DFT results

Nb4V2Mo3 [P-3m1, no. 164] by GGA-PBEsol → elastic tensor component C33 298.2 GPa, elastic tensor component C44 74.88 GPa, Poisson's ratio (Voigt–Reuss–Hill average) 0.389, longitudinal wave velocity of the polycrystalline aggregate 5.649 km s⁻¹, aggregate shear-wave velocity VS 2.412 km s⁻¹, elastic-constant Debye temperature TD 324.0 K
Ca8AgPd3 [P422, no. 89] by GGA-PBEsol → elastic tensor component C33 44.15 GPa, elastic tensor component C44 11.88 GPa, Poisson's ratio (Voigt–Reuss–Hill average) 0.330, longitudinal wave velocity of the polycrystalline aggregate 3.880 km s⁻¹, aggregate shear-wave velocity VS 1.955 km s⁻¹, elastic-constant Debye temperature TD 217.0 K
Zr4AgZn [P4/mmm, no. 123] by GGA-PBEsol → elastic tensor component C33 127.6 GPa, elastic tensor component C44 70.18 GPa, intraband plasma frequency ωp (isotropic average) 3.588 eV, unscreened plasma energy in the basal plane 3.753 eV, ωp ∥ c 3.235 eV, mean ρ0 × λ over crystal directions 14.02 10⁻¹⁶ Ω m²
ZrPt2Ga [P63/mmc, no. 194] by HSE → elastic tensor component C33 328.9 GPa, elastic tensor component C44 52.63 GPa, Poisson's ratio (Voigt–Reuss–Hill average) 0.344, longitudinal wave velocity of the polycrystalline aggregate 4.617 km s⁻¹, aggregate shear-wave velocity VS 2.253 km s⁻¹, elastic-constant Debye temperature TD 292.2 K
Sr2Ag2SeTeF2 [P4mm, no. 99] by AM05 → elastic tensor component C33 69.40 GPa, elastic tensor component C44 32.80 GPa, Poisson's ratio (Voigt–Reuss–Hill average) 0.299, longitudinal wave velocity of the polycrystalline aggregate 3.925 km s⁻¹, aggregate shear-wave velocity VS 2.103 km s⁻¹, elastic-constant Debye temperature TD 254.3 K
MgYPtGe2 [I-4m2] by HSE → elastic tensor component C33 194.5 GPa, elastic tensor component C44 67.36 GPa, Poisson's ratio (Voigt–Reuss–Hill average) 0.270, longitudinal wave velocity of the polycrystalline aggregate 4.755 km s⁻¹, aggregate shear-wave velocity VS 2.668 km s⁻¹, elastic-constant Debye temperature TD 333.6 K
GeIn2Te4 [R-3m, no. 166] by LDA → elastic tensor component C33 36.74 GPa, elastic tensor component C44 11.36 GPa, Poisson's ratio (Voigt–Reuss–Hill average) 0.319
YZnCuSi2 [I-4m2] by HSE → elastic tensor component C33 178.5 GPa, elastic tensor component C44 58.80 GPa, Poisson's ratio (Voigt–Reuss–Hill average) 0.264, longitudinal wave velocity of the polycrystalline aggregate 5.718 km s⁻¹, aggregate shear-wave velocity VS 3.236 km s⁻¹, elastic-constant Debye temperature TD 420.9 K
ordered ZnSe0.25Te0.75 [P4/mmm, no. 123] by HSE → elastic tensor component C33 85.06 GPa, elastic tensor component C44 29.88 GPa, Poisson's ratio (Voigt–Reuss–Hill average) 0.293, longitudinal wave velocity of the polycrystalline aggregate 3.857 km s⁻¹, aggregate shear-wave velocity VS 2.088 km s⁻¹, elastic-constant Debye temperature TD 245.4 K
magnesium orthogermanate [P-3m1, no. 164] by GGA-PBEsol → elastic tensor component C33 325.9 GPa, elastic tensor component C44 63.72 GPa, highest Gamma-point phonon wavenumber of the calculated cell 775.1 cm⁻¹, Poisson's ratio (Voigt–Reuss–Hill average) 0.266, longitudinal wave velocity of the polycrystalline aggregate 7.081 km s⁻¹, aggregate shear-wave velocity VS 3.997 km s⁻¹; vs experiment: Mg2GeO4 (Pnma): longitudinal speed of sound = 7.4 km/s (polycrystal, 98.3% dense, 293 K, ultrasonic); Mg2GeO4 (olivine structure, Pnma): transverse speed of sound = 4.22 km/s (polycrystal, bulk density 3.97 g/cm3)
TaMo3S4Se2Te2 [P3m1, no. 156] by r2SCAN+D3(BJ) → elastic tensor component C33 55.77 GPa, elastic tensor component C44 15.56 GPa, Poisson's ratio (Voigt–Reuss–Hill average) 0.247
Ca2PtAu [P4/mmm] by HSE → elastic tensor component C33 82.48 GPa, elastic tensor component C44 29.46 GPa, Poisson's ratio (Voigt–Reuss–Hill average) 0.311, longitudinal wave velocity of the polycrystalline aggregate 3.270 km s⁻¹, aggregate shear-wave velocity VS 1.714 km s⁻¹, elastic-constant Debye temperature TD 201.4 K
GaAl2P2Sb [I-4m2, no. 119] by GGA-PBEsol → elastic tensor component C33 110.3 GPa, elastic tensor component C44 47.99 GPa, Poisson's ratio (Voigt–Reuss–Hill average) 0.270, hardness (Vickers, empirical estimate) 5.923 GPa, longitudinal wave velocity of the polycrystalline aggregate 5.804 km s⁻¹, aggregate shear-wave velocity VS 3.259 km s⁻¹
BaCa2MgO [P4/mmm, no. 123] by GGA-PBEsol → elastic tensor component C33 64.87 GPa, elastic tensor component C44 26.65 GPa, Poisson's ratio (Voigt–Reuss–Hill average) 0.245, longitudinal wave velocity of the polycrystalline aggregate 4.552 km s⁻¹, aggregate shear-wave velocity VS 2.644 km s⁻¹, elastic-constant Debye temperature TD 292.1 K
WRu5 [P-62m, no. 189] by GGA-PBEsol → elastic tensor component C33 684.9 GPa, elastic tensor component C44 199.0 GPa, Poisson's ratio (Voigt–Reuss–Hill average) 0.254, longitudinal wave velocity of the polycrystalline aggregate 6.632 km s⁻¹, aggregate shear-wave velocity VS 3.810 km s⁻¹, elastic-constant Debye temperature TD 526.5 K
NaZnCl3 [R-3, no. 148] by GGA-PBEsol → elastic tensor component C33 45.20 GPa, elastic tensor component C44 11.38 GPa, Poisson's ratio (Voigt–Reuss–Hill average) 0.339, longitudinal wave velocity of the polycrystalline aggregate 4.053 km s⁻¹, aggregate shear-wave velocity VS 1.999 km s⁻¹, elastic-constant Debye temperature TD 239.1 K
NbTaSnSe6 [P3m1, no. 156] by rVV10 → elastic tensor component C33 47.38 GPa, elastic tensor component C44 11.93 GPa, Poisson's ratio (Voigt–Reuss–Hill average) 0.258
CdNS3 [R-3, no. 148] by rVV10 → elastic tensor component C33 43.48 GPa, elastic tensor component C44 8.42 GPa, highest Gamma-point phonon wavenumber of the calculated cell 728.7 cm⁻¹, Poisson's ratio (Voigt–Reuss–Hill average) 0.333
ScAl5N6 [P31m, no. 157] by GGA-PBEsol → elastic tensor component C33 276.8 GPa, elastic tensor component C44 102.1 GPa, Poisson's ratio (Voigt–Reuss–Hill average) 0.283, longitudinal wave velocity of the polycrystalline aggregate 9.796 km s⁻¹, aggregate shear-wave velocity VS 5.385 km s⁻¹, elastic-constant Debye temperature TD 803.5 K
ZrNbAlC [P63mc, no. 186] by GGA-PBEsol → elastic tensor component C33 261.7 GPa, elastic tensor component C44 120.7 GPa, Poisson's ratio (Voigt–Reuss–Hill average) 0.224, longitudinal wave velocity of the polycrystalline aggregate 7.131 km s⁻¹, aggregate shear-wave velocity VS 4.252 km s⁻¹, elastic-constant Debye temperature TD 562.0 K
Zn2OCl2 [P-3m1] by rVV10 → elastic tensor component C33 50.50 GPa, elastic tensor component C44 8.06 GPa, Poisson's ratio (Voigt–Reuss–Hill average) 0.405
Cd2Y6Ga3Si [I4mm] by GGA-PBEsol → elastic tensor component C33 86.31 GPa, elastic tensor component C44 48.64 GPa, Poisson's ratio (Voigt–Reuss–Hill average) 0.321, longitudinal wave velocity of the polycrystalline aggregate 4.210 km s⁻¹, aggregate shear-wave velocity VS 2.163 km s⁻¹, elastic-constant Debye temperature TD 254.6 K
Lu2PbBr2 [R-3m] by rVV10 → elastic tensor component C33 35.31 GPa, elastic tensor component C44 12.55 GPa, Poisson's ratio (Voigt–Reuss–Hill average) 0.278
NaKPdC2 [P3m1] by LDA → elastic tensor component C33 349.3 GPa, elastic tensor component C44 6.54 GPa, Poisson's ratio (Voigt–Reuss–Hill average) 0.332
TaTi2AlB8 [P6/mmm, no. 191] by GGA-PBEsol → elastic tensor component C33 434.7 GPa, elastic tensor component C44 135.0 GPa, Poisson's ratio (Voigt–Reuss–Hill average) 0.195, longitudinal wave velocity of the polycrystalline aggregate 8.956 km s⁻¹, aggregate shear-wave velocity VS 5.514 km s⁻¹, elastic-constant Debye temperature TD 884.8 K
ScAg2Zn3 [P6/mmm, no. 191] by HSE → elastic tensor component C33 196.7 GPa, elastic tensor component C44 45.49 GPa, Poisson's ratio (Voigt–Reuss–Hill average) 0.270, longitudinal wave velocity of the polycrystalline aggregate 4.613 km s⁻¹, aggregate shear-wave velocity VS 2.588 km s⁻¹, elastic-constant Debye temperature TD 330.7 K
TiMoCu [P4/nmm] by GGA-PBEsol → elastic tensor component C33 311.1 GPa, elastic tensor component C44 81.41 GPa, intraband plasma frequency ωp (isotropic average) 4.656 eV, unscreened plasma energy in the basal plane 4.983 eV, ωp ∥ c 3.922 eV, mean ρ0 × λ over crystal directions 11.03 10⁻¹⁶ Ω m²
AgCu2GaS4 [I-42m, no. 121] by GGA-PBEsol → elastic tensor component C33 98.54 GPa, elastic tensor component C44 25.47 GPa, Poisson's ratio (Voigt–Reuss–Hill average) 0.403
Ta2ZnGa3 [R-3m, no. 166] by GGA-PBEsol → elastic tensor component C33 315.9 GPa, elastic tensor component C44 95.82 GPa, intraband plasma frequency ωp (isotropic average) 4.242 eV, unscreened plasma energy in the basal plane 4.301 eV, ωp ∥ c 4.121 eV, mean ρ0 × λ over crystal directions 20.01 10⁻¹⁶ Ω m²
lithium gallium selenide [I-42d, no. 122] by HISS → elastic tensor component C33 61.10 GPa, elastic tensor component C44 31.91 GPa, highest Gamma-point phonon wavenumber of the calculated cell 345.2 cm⁻¹, Poisson's ratio (Voigt–Reuss–Hill average) 0.287, longitudinal wave velocity of the polycrystalline aggregate 4.080 km s⁻¹, aggregate shear-wave velocity VS 2.231 km s⁻¹
Mg3Ir2Ag [P4/mmm, no. 123] by GGA-PBEsol → elastic tensor component C33 165.7 GPa, elastic tensor component C44 73.87 GPa, intraband plasma frequency ωp (isotropic average) 5.547 eV, unscreened plasma energy in the basal plane 5.562 eV, ωp ∥ c 5.516 eV, mean ρ0 × λ over crystal directions 12.87 10⁻¹⁶ Ω m²
NbSi5Mo2Ru4 [I4/mmm, no. 139] by GGA-PBEsol → elastic tensor component C33 400.9 GPa, elastic tensor component C44 87.84 GPa, Poisson's ratio (Voigt–Reuss–Hill average) 0.344, longitudinal wave velocity of the polycrystalline aggregate 6.628 km s⁻¹, aggregate shear-wave velocity VS 3.232 km s⁻¹, elastic-constant Debye temperature TD 456.2 K